When orthorhombic ScAsO4 in Cmmm is calculated with DFT (r2SCAN), the volume is 10.6 Å³/atom. We ran r²SCAN+SOC on tetragonal CaHfPt2Sn in I-4m2 and found that its energy of formation is -0.90 eV/atom. We ran DFT (PBEsol) on tetragonal Ti2PdSb3 in P-4m2 and found that its density of states within about 0.2 eV of the Fermi level is 0.755 states/eV per atom. We ran HSE12 on rhombohedral Sb in R-3m (biaxially strained by -0.5% in the (11-20) plane) (remark: without LO-TO splitting) and found that its top optical phonon is 173 cm-1. As measured, unstrained Sb (rhombohedral beta-antimony, R-3m) has a highest zone-centre phonon of 150.1 cm⁻¹ (Raman microscopy).